KHgSbS3 (C2/c): theory against experiment

Volume. In the lab it is 26.51 Å³/atom (diffraction). Calculations give 26.41 Å³/atom with r2SCAN+rVV10 and 27.67 Å³/atom with DFT (r2SCAN).